{"formula": "Y3Ru2Au", "sg": "No. 123", "case": "+3% uniaxial strain along [100], other dimensions held", "xc": "r²SCAN", "remark": "without LO-TO splitting", "highest zone-center phonon [cm-1]": 207}
{"formula": "antiperovskite tetramanganese nitride", "sg": "No. 221", "xc": "HSE", "magnetic moment [μB/atom]": 3.06, "observed": "saturation moment per atom 0.24 μB (0 K, magnetization)"}
{"formula": "ScAgSe2", "sg": "No. 160", "xc": "PET-OMat-S+D3(BJ) (machine-learned potential)", "volume [Å³/atom]": 23.1}
{"formula": "Zr2TaRu6Sn3", "sg": "No. 65", "xc": "r²SCAN+SOC", "volume [Å³/atom]": 16.6}
{"formula": "cubic boron phosphide", "case": "+2% uniaxial strain along [110], other dimensions held", "xc": "BLYP", "static dielectric constant": 8.9, "observed": "unstrained BP (zincblende, F-43m): static permittivity 11 (300 K)"}
{"formula": "MgY3C", "sg": "No. 221", "xc": "DFT-LDA", "density of states within about 0.2 eV of the Fermi level [states/eV per atom]": 1.410}
{"formula": "BaAl2O4 (barium aluminate)", "sg": "No. 182", "case": "+1.5% uniaxial strain along [1-100]", "xc": "GGA-PBEsol", "volume [Å³/atom]": 14.9, "observed": "unstrained BaAl2O4 (P6322): volume 14.82 Å³/atom (diffraction)"}
{"formula": "TaWMo2S8", "sg": "No. 156", "case": "+1.5% biaxial strain in the (0001) plane", "xc": "GFN1-xTB (tight binding)", "remark": "doubtful: it relaxed to a cell whose proportions differ from the given one's by over 8%", "lowest optical phonon at the zone centre (negative if imaginary) [cm⁻¹]": 13.27}
{"formula": "Ba4Po3S", "sg": "No. 221", "xc": "MGGAC", "electron effective mass [m_e]": 0.39}
{"formula": "SrAuCuSi2", "sg": "No. 119", "case": "+1.6% uniaxial strain along [001], other dimensions held", "xc": "HSE", "calculated band gap [eV]": 0.00}
{"formula": "zinc-blende cadmium telluride", "sg": "No. 216", "case": "+4.5% uniaxial strain along [110]", "xc": "PBEsol+D3(BJ)", "energy relative to the unstrained cell [meV/atom]": 7.555, "uniaxial stress, positive in tension [GPa]": 1.637}
{"formula": "ScInW2N6", "sg": "No. 6", "xc": "r²SCAN", "shear modulus (Hill average) [GPa]": 50.45, "Young's modulus (Hill average) [GPa]": 132.5, "highest zone-centre vibration of the computed cell [cm⁻¹]": 977.0, "energy of mixing from ScWN3 and InWN3 in the P21/m structure [meV/atom]": 17.96, "Poisson's ratio (Hill average)": 0.313, "longitudinal speed of sound in a polycrystal [km/s]": 5.085}
{"formula": "CdMg4S2Se3", "sg": "No. 44", "xc": "r²SCAN", "remark": "doubtful", "hole mass (harmonic mean over directions) [m_e]": 0.721}
{"formula": "Ba2PtZn", "sg": "Amm2", "xc": "GGA-PBEsol", "resistivity at 300 K [μΩ cm]": 49.5}
{"formula": "K4Li4SeSTe2", "sg": "No. 107", "xc": "r²SCAN", "electron effective mass [m_e]": 0.31}
{"formula": "cotunnite HfO2", "sg": "Pnma", "case": "-2% uniaxial strain along [010]", "xc": "r²SCAN", "volume [Å³/atom]": 9.8, "observed": "unstrained HfO2 (P21/c): volume 11.53 Å³/atom (diffraction)"}
{"formula": "K2NaBi", "sg": "No. 194", "case": "-2% biaxial strain in the (0001) plane", "xc": "HSE", "remark": "without LO-TO splitting", "highest zone-center phonon [cm-1]": 158}
{"formula": "B2 NiMn", "sg": "No. 221", "case": "+1.5% uniaxial strain along [001]", "xc": "GGA-PBEsol", "volume [Å³/atom]": 11.8, "observed": "unstrained NiMn (Pm-3m): volume 13.23 Å³/atom (diffraction)"}
{"formula": "B19 TiAu", "sg": "Pmma", "case": "+0.5% biaxial strain in the (001) plane", "xc": "DFT-LDA", "density of states within about 0.2 eV of the Fermi level [states/eV per atom]": 1.226, "mean Fermi velocity [10⁵ m/s]": 2.626, "spin polarisation near the Fermi level [%]": 3.16, "largest spin moment on one atom [μB]": 0.369, "observed": "unstrained TiAu (orthorhombic Pmma): ordered moment 0.15 μB (for Ti, neutron diffraction)"}
{"formula": "Co4Pt", "sg": "No. 71", "case": "on the lattice of Co4Ni", "xc": "HSE", "calculated band gap [eV]": 0.00}
{"formula": "zinc silicate-III", "case": "+3% shear strain between [001] and [010]", "xc": "r²SCAN+D4", "calculated smallest direct gap [eV]": 3.398, "observed": "unstrained Zn2SiO4 (willemite, R-3): band gap 5.4 eV"}
{"formula": "ordered NaBr0.5Cl0.5", "sg": "No. 123", "case": "1 + 1 superlattice", "xc": "HSE06+BSE", "refractive index at 589 nm with excitons": 1.854}
{"formula": "Sr2RuAlO6", "sg": "Fm-3m", "xc": "HSE", "remark": "not the ground state", "largest spin moment on one atom [μB]": 1.788}
{"formula": "Rb2TaSBr5", "sg": "No. 107", "xc": "r²SCAN", "formation energy [eV/atom]": -1.63}